Computed values

- VYbO4 [P4/nbm]: DFT (r2SCAN) volume 11 Å³ per atom [lab value: VYbO4 (I41/amd): volume = 12.87 Å³/atom (diffraction)]